Calculated properties

Q: What does DFT-LDA give for CuAl2 in #71?
A: The volume per atom is 13.8 A^3/atom.
As measured, CuAl2 (I4/mcm) has a volume of 14.96 Å³/atom (diffraction).

Task: estimate the HISS result for Zr2Ti2SiGe in Imma.
Answer: volume per atom 17.7 A^3/atom

Task: estimate the r2SCAN+D3(BJ) result for ZrSc2Pt3Pd3In3 in #44.
Answer: volume per atom 17.3 A^3/atom

Task: estimate the HSE result for CuSiAsSe in #160.
Answer: volume per atom 20.8 A^3/atom

Task: estimate the HSE result for AlInGa2N3As in #8.
Answer: volume per atom 14.4 A^3/atom

Q: What does GGA-PBEsol give for Ta3AlC2 MAX phase (external pressure of 4 GPa)?
A: The volume per atom is 12.8 A^3/atom.
Experiment gives Ta3AlC2 (P63/mmc) at ambient pressure a volume of 13.32 Å³/atom (293 K, diffraction).

Task: estimate the GGA-PBEsol result for MgHg2TeSSe in #4.
Answer: volume per atom 28.5 A^3/atom

Task: estimate the HSE result for Al3BN2P2 in #115 ((001) plane strained biaxially by +1.6%).
Answer: volume per atom 13.0 A^3/atom

Q: What does r²SCAN give for BaHfAs2O8 in #12?
A: The volume per atom is 15.8 A^3/atom.

Task: estimate the GGA-PBEsol result for ordered SiTe0.5S1.5 in #5.
Answer: volume per atom 24.8 A^3/atom

Q: What does MS1 give for Cd3S2Te in #44?
A: The volume per atom is 28.6 A^3/atom.

Q: What does HSE give for TaNbCo6Al4 in #139?
A: The volume per atom is 12.0 A^3/atom.